First-principles data

[rev-vdW-DF2] Ni7Ag (space group Fm-3m, #225), on the lattice of Pd7Ag: magnetic moment per atom = 0.6 μB per atom
[BEEF-vdW] BeInAlSe4 (space group I-4): K_0 = 40 GPa
[DFT-r2SCAN] GeGa2O4 (space group Ama2, #40): min. optical phonon freq. at Γ (imag. as negative) = 35.84 cm⁻¹, mean high-frequency relative permittivity = 3.552, isotropically averaged refractive index n(λ → ∞) = 1.885
[DFT-HSE06] Y2InN (space group P63/mmc, #194) (remark: doubtful: it includes the strain energy of another functional's geometry): E_f = -1.1 eV atom⁻¹
[AM05] Zn2TeSe (space group P-4m2, #115): E_mix (ref. ZnTe and ZnSe, both F-43m) = 22.90 meV/atom
[DFT-PBEsol] Al5AsSb4 (space group R3m, #160), -0.8% biaxial strain in the (0001) plane (remark: without LO-TO splitting): highest phonon wavenumber at q = 0 (without LO–TO splitting) = 356 cm⁻¹
[MACE-MPA-0 (machine-learned potential)] MoRh2 (space group Cmcm, #63): atomic volume = 15 Å^3/atom
[DFT-HSE06] SbInO3 (space group R3c, #161): calculated energy gap = 4.1 eV
[DFT-PBEsol] AgAuGa2Se4 (space group P2/m, #10): hole conductivity effective mass (directional harmonic mean) = 0.603 m_e, Hill-averaged shear modulus G_H = 4.58 GPa, Young's modulus E in the Hill approximation = 11.70 GPa, maximum zone-centre vibrational frequency of the computational cell = 280.0 cm⁻¹, E_mix (ref. AuGaSe2 and AgGaSe2, both P42/m) = 0.967 meV/atom, Poisson's ratio (Hill) = 0.276
[DFT-PBEsol] SrCaCdGa (space group F-43m): N(E) within ~0.2 eV of E_F = 0.626 states/eV per atom, average Fermi velocity = 6.095 10⁵ m/s, Hill-averaged shear modulus G_H = 20.43 GPa, Young's modulus E in the Hill approximation = 51.26 GPa, elastic stiffness constant C11 = 49.79 GPa, elastic stiffness constant C12 = 27.33 GPa
[DFT-r2SCAN] LuLiSSe (space group R-3m, #166): density = 5.719 g/cm³, mean nearest-neighbour distance = 2.595 Å, cell length a = 4.265 Å, unit-cell parameter c = 32.40 Å, mean distance between the lithium site and the 7 closest atoms = 2.787 Å
[DFT-r2SCAN] Hf2Pt2ZnHg (space group C2/m, #12), +1.6% biaxial strain in the (001) plane: min. optical phonon freq. at Γ (imag. as negative) = 48.43 cm⁻¹
[MACE-MPA-0 (machine-learned potential)] NbPt2 (space group Fd-3m, #227): Hill-averaged shear modulus G_H = 121.2 GPa, Young's modulus E in the Hill approximation = 305.9 GPa, elastic stiffness constant C11 = 339.0 GPa, elastic stiffness constant C12 = 151.7 GPa, elastic stiffness constant C44 = 144.0 GPa, Poisson's ratio (Hill) = 0.262
[DFT-r2SCAN] rubidium tellurate (space group I4/mmm, #139): E_f = -1.5 eV atom⁻¹
[DFT-PBEsol] aluminum thiophosphate (space group I-4, #82): density = 2.351 g/cm³, mean nearest-neighbour distance = 2.092 Å, cell length a = 5.529 Å, unit-cell parameter c = 8.606 Å, d_avg (S site to first-shell neighbours) = 2.055 Å
[SOGGA] BaCaNb2O6 (space group Fm-3m), at 7.5 GPa (remark: without LO-TO splitting): highest phonon wavenumber at q = 0 (without LO–TO splitting) = 819 cm⁻¹
[DFT-PBEsol] tetragonal perovskite SRO (space group I4/mcm, #140), -1% biaxial strain in the (110) plane: N(E) within ~0.2 eV of E_F = 0.559 states/eV per atom, DOS spin polarization near E_F = -16.09 %, largest on-site spin moment = 0.890 μ_B, strain energy E_s = 3.015 meV/atom, average of the two in-plane principal stresses (tension taken as positive) = -3.724 GPa; vs expt.: unstrained SrRuO3 (perovskite, Pnma): ordered moment 1.4 μB (for Ru, neutron diffraction)
[mBJ] Li2SnGeSeS3 (space group Cm, #8): electron effective mass = 0.55 m_e
[DFT-r2SCAN] Ba2Al3InO8 (space group P3, #143): atomic volume = 16 Å^3/atom
[OFR2] BeCd3Te4 (space group Cm) (remark: doubtful: it includes the strain energy of another functional's geometry): E_mix (ref. CdTe and BeTe, both P63mc) = 47.09 meV/atom
[DFT-HSE06] tantalum nitride (space group P-62m, #189), at 6 GPa: calculated energy gap = 0.0 eV; vs expt.: TaN (ε, hexagonal, P-62m) at ambient pressure: band gap 0 eV (a metal, no gap)
[DFT-r2SCAN] BaAl2Se4 (space group Cccm, #66): E_f = -1.5 eV atom⁻¹
[MACE-MPA-0 (machine-learned potential)] Y5Si2O12 (space group C2/m, #12): Hill-averaged shear modulus G_H = 68.70 GPa, Young's modulus E in the Hill approximation = 179.1 GPa, Poisson's ratio (Hill) = 0.303, polycrystalline longitudinal sound velocity = 7.141 km s⁻¹, polycrystalline shear wave velocity = 3.793 km s⁻¹, Debye temperature (elastic) = 541.2 K
[WC] CaC2-type barium peroxide, +4.5% shear strain between [001] and [110]: strain energy E_s = 2.746 meV/atom, tangential stress = 1.217 GPa
[r²SCAN0] Ba3OTe2 (space group P-3m1, #164): calculated minimum vertical band gap = 3.326 eV
[HSE12s] CaIr2B2 (space group Fddd, #70): atomic volume = 14 Å^3/atom; vs expt.: volume 14.59 Å³/atom (diffraction)
[DFT-PBEsol] AlB3N4 (space group P-43m, #215), -0.5% uniaxial strain along [110]: calculated minimum vertical band gap = 3.384 eV
[PBEsol+U+SOC] RbGdIn2I6 (space group R3, #146): largest on-site spin moment = 6.847 μ_B, largest magnitude of the atomic orbital moment μ_L = 0.006 μ_B
[HISS+SOC] MgCdSi2SbP3 (space group P1, #1) (remark: doubtful: it includes the strain energy of another functional's geometry): E_mix (ref. MgCdSi2P4 and MgCdSi2Sb4, both I-4) = 37.31 meV/atom
[DFT-r2SCAN] chromium disilicide (space group Fddd, #70) (remark: doubtful: the gap is so narrow that the bands may be crossed or inverted): calculated energy gap = 0.1 eV; vs expt.: CrSi2 (C40, P6222): band gap 0.35 eV (single crystal)
[DFT-r2SCAN] Na2HOBr (space group P21/m): Br–neighbour distance averaged over the 7 closest atoms = 2.928 Å
[AM05] Zr2TaRu6In3 (space group Cmmm, #65): calculated energy gap = 0.0 eV